PBEsol gives Sr4PbTe5 (I4/m) an average electron effective mass of 0.20 m_e.
MS-B86bl predicts that CaVO2 (R-3m) (remark: not the ground state) has a calculated E_gap of 0.31 eV.
HSE06 gives PbS2 (Pnnm) an atomic volume of 28.3 Å³ per atom.
r2SCAN predicts that Cd2Zn3S3Te2 (R3m) has a calculated E_gap of 0.18 eV.
BLYP predicts that LuAuTe2 (R-3m) has a mh* (harmonic average over directions) of 0.320 m_e.
PBEsol gives HfCo3B (Pm-3m) an incompressibility of 238 GPa.
r2SCAN predicts that SrCaLi2P2 (P-3m1) has a ΔEf of -1.17 eV per atom.
PBEsol predicts that Ga4B2PSb5 (P3m1) (remark: without LO-TO splitting) has a highest phonon wavenumber at q = 0 (without LO–TO splitting) of 566 cm^-1.
MS-B86bl predicts that YO (P63/mmc) has an electronic DOS in a window of about ±0.2 eV centered on the Fermi energy of 0.316 states/eV per atom.
HSE06 gives Ca2NiPtIn4 (Amm2) a Debye temperature from elastic constants of 255.2 K.
r2SCAN predicts that HfO2 (P42/nmc) (+1.2% biaxial strain in the (100) plane) (remark: doubtful: two programs disagree under PBEsol) has a lowest optical phonon frequency at Γ (imaginary shown as negative) of -63.60 cm^-1.
r2SCAN gives Sr4Te3S (Pm-3m) a ΔEf of -2.08 eV per atom.
PBEsol+DMFT predicts that HfTiAg2 (P4mm) has a long-time d-shell moment in the paramagnet (maximum over sites) of 0.115 μ_B, a largest equal-time local magnetic moment of any d shell of 1.667 μ_B and an effective mass enhancement of 1.096.
HSE06 predicts that MgZn2SeTe2 (Imm2) (+6.75% shear strain between [100] and [010]) has a calculated E_gap of 2.46 eV.
LAK gives WMnAl (I4mm) an atomic volume of 13.7 Å³ per atom.
HSE06 gives Ca4SeTe3 (Cmmm) (-1.5% uniaxial strain along [010]) a calculated E_gap of 2.29 eV.
PET-OMAD-S+D3(BJ) (machine-learned potential) gives chalcopyrite zinc germanium arsenide (remark: without LO-TO splitting) a highest phonon wavenumber at q = 0 (without LO–TO splitting) of 277 cm^-1. Experimentally, it has a highest zone-centre phonon of 276 cm⁻¹ (room-temperature micro-Raman).
HSE06 gives YCo4Ga (F-43m) (-2% uniaxial strain along [001]) (remark: without LO-TO splitting) a highest phonon wavenumber at q = 0 (without LO–TO splitting) of 307 cm^-1.
PBEsol predicts that CsKNaSb (P-3m1) has an atomic volume of 40.2 Å³ per atom.
PBEsol predicts that CaAs2 (P21/m) has a Poisson's ratio from the Hill-averaged bulk and shear moduli of 0.275, a longitudinal sound speed in the polycrystalline material of 4.225 km/s, a transverse sound velocity vt of the polycrystalline aggregate of 2.353 km/s and a Debye temperature from elastic constants of 278.4 K.
HSE06 predicts that Ti3Sn (Pm-3m) (+1% uniaxial strain along [111]) has a lowest optical phonon frequency at Γ (imaginary shown as negative) of 122.4 cm^-1.
AFQMC gives NaLiBe2Sb2 (P-3m1) a cohesive energy (E_coh) of 2.877 eV per atom.
r2SCAN predicts that HfZrN (Pmn21) has an atomic volume of 15.7 Å³ per atom.
r2SCAN gives SrGaAlS4 (P4/nbm) an average electron effective mass of 0.40 m_e.